First-principles data

When trigonal Ta₄TiC₂N₃ in P3m1, No. 156 is calculated with PBEsol+SOC, the net magnetic moment is 0.06 μB per atom.
When monoclinic Ga₂Al₂P₃Sb in C2, No. 5 (P = 6 GPa) is calculated with PBEsol, the lowest optical phonon at the zone centre (negative if imaginary) is 75.22 cm⁻¹.
We ran AM05 on tetragonal Hf₂NbC₂N in I4mm, No. 107 (remark: doubtful: it includes the strain energy of another functional's geometry) and found that its formation energy is -1.17 eV per atom.
We ran HSE06 on cubic HfZrCo₄ in F4̄3m, No. 216 and found that its volume is 13.1 Å³ per atom.
We ran mBEEF on cubic MgYIr₄ in F4̄3m, No. 216 and found that its formation energy is -0.60 eV per atom.
When cubic ZrRuFeSi in F4̄3m, No. 216 is calculated with HSE06, the formation energy is -0.52 eV per atom.
When monoclinic Ga₂Se₂S₃ in C2/m, No. 12 is calculated with r2SCAN+D4 (remark: doubtful: the cell and its end members may not have kept one structure), the energy of mixing from Ga2Se5 and Ga2S5 in the C2/m structure is -1.785 meV/atom.
When tetragonal SrNi₂Si₂N in I4/mmm, No. 139 (+3% [100] uniaxial strain, lateral dimensions fixed) is calculated with HSE06, the lowest optical phonon at the zone centre (negative if imaginary) is 132.2 cm⁻¹.
When rhombohedral MgSnBr₆ in R3̄, No. 148 (biaxially strained by -1.5% in the (0001) plane) is calculated with r2SCAN, the lattice constant a is 6.550 Å, the lattice constant c is 18.28 Å, the density is 4.566 g/cm³, the mean distance to the nearest neighbour is 2.644 Å, the shortest distance from Sn to its first shell of neighbours is 2.637 Å and the longest distance from Sn to its first shell of neighbours is 2.637 Å.
When orthorhombic ScIn₂AlN₄ in Cmmm, No. 65 (-1% [001] uniaxial strain) is calculated with r2SCAN, the lattice constant a is 6.354 Å, the lattice constant b is 9.005 Å, the lattice constant c is 3.160 Å, the density is 6.569 g/cm³, the mean distance to the nearest neighbour is 2.189 Å and the shortest distance from N to its first shell of neighbours is 2.116 Å.
When rhombohedral TaMo₆ in R3̄m, No. 166 is calculated with LDA, the density of states within about 0.2 eV of the Fermi level is 0.516 states/eV per atom.
We ran r2SCAN on Co3IrSb4Te4 in R3 and found that its volume is 20.9 Å³ per atom.
We ran AM05 on tetragonal KMg₄P₃ in P4/mmm, No. 123 (remark: without LO-TO splitting) and found that its highest zone-center phonon frequency is 361 cm⁻¹.
When monoclinic lutetium pyrosilicate (Lu₂Si₂O₇) in C2/m, No. 12 (P = 4 GPa) is calculated with r2SCAN, the lowest optical phonon at the zone centre (negative if imaginary) is 89.94 cm⁻¹, the mean electronic relative permittivity is 3.116 and the long-wavelength refractive index (mean over directions) is 1.765. Measurements on Lu2Si2O7 (C2/m) find a refractive index of 1.74 (Ce-doped).
We ran PBEsol on CoN in F-43m and found that its volume is 9.2 Å³ per atom.
When TaMo7 in I4/mmm is calculated with PBEsol, the resistivity at 300 K is 5.4 μΩ cm.
When orthorhombic KCd₂InSe₂S₂ in Fmm2, No. 42 is calculated with r2SCAN+D3(BJ), the calculated band gap is 1.37 eV.
We ran LDA on orthorhombic AgGaSeTe in I2₁2₁2₁, No. 24 (remark: doubtful: it includes the strain energy of another functional's geometry) and found that its formation energy is -0.27 eV per atom.
When tetragonal YAgAuIn in I4̄m2, No. 119 is calculated with PBEsol, the volume is 20.3 Å³ per atom.
We ran r2SCAN on hexagonal Mo₄AlSiN₂ in P6̄m2, No. 187 and found that its calculated band gap is 0.00 eV.
We ran r2SCAN+D3(BJ) on triclinic C₄F₁₂P₂ in P1̄, No. 2 (P = 1 GPa) and found that its lattice constant a is 4.902 Å, its lattice constant b is 6.534 Å, its lattice constant c is 7.825 Å, its density is 2.514 g/cm³, its mean distance to the nearest neighbour is 1.401 Å and its shortest distance from P to its first shell of neighbours is 1.902 Å. Measurements on C4F12P2 (P-1) find a = 5.297, b = 6.816, c = 8.028 Å (173 K, X-ray structure determination, on the paper's own axes).
We ran r2SCAN on rhombohedral Ag₂SnTeO₆ in R3, No. 146 (remark: without LO-TO splitting) and found that its highest zone-center phonon frequency is 646 cm⁻¹.
When cubic RhBiSe in P2₁3, No. 198 is calculated with PBEsol (remark: without LO-TO splitting), the highest zone-center phonon frequency is 226 cm⁻¹.
We ran SevenNet-l3i5 (machine-learned potential) on tetragonal ZrMo₃C₄ in I4/mmm, No. 139 (remark: without LO-TO splitting) and found that its highest zone-center phonon frequency is 641 cm⁻¹.
We ran PBEsol on orthorhombic K₄SiGeP₄ in I222, No. 23 (+1% [001] uniaxial strain) (remark: without LO-TO splitting) and found that its highest zone-center phonon frequency is 444 cm⁻¹.
We ran LDA on K2ThSb2 in P-3m1 and found that its hole mass (harmonic mean over directions) is 0.450 m_e.
We ran PBEsol on BaHfRuAs2 in I-4m2 and found that its density of states within about 0.2 eV of the Fermi level is 0.526 states/eV per atom, its Drude plasma energy (mean over directions) is 3.400 eV, its Drude plasma energy (in the basal plane) is 3.985 eV, its Drude plasma energy (along c) is 1.709 eV, its resistivity times mean free path, ρλ (mean over directions) is 19.58 10⁻¹⁶ Ω m² and its resistivity times mean free path, ρλ (in the basal plane) is 14.43 10⁻¹⁶ Ω m².
When BaTaNbO6 in Cm is calculated with r2SCAN, the static dielectric constant is 14.8.
We ran r2SCAN on tetragonal DyRuSi₃ in I4mm, No. 107 and found that its spin polarisation near the Fermi level is -62.70 % and its largest spin moment on one atom is 4.711 μB.
When tetragonal BaIrNiAs₂ in I4̄m2, No. 119 is calculated with HSE06, the formation energy is -0.68 eV per atom.
When tetragonal Ag₂CuPS₄ in I4̄, No. 82 is calculated with rSCAN, the mean electron effective mass is 0.23 electron masses.
We ran SOGGA11 on trigonal Cu₂ZrP₂ in P3̄m1, No. 164 and found that its density of states within about 0.2 eV of the Fermi level is 0.136 states/eV per atom.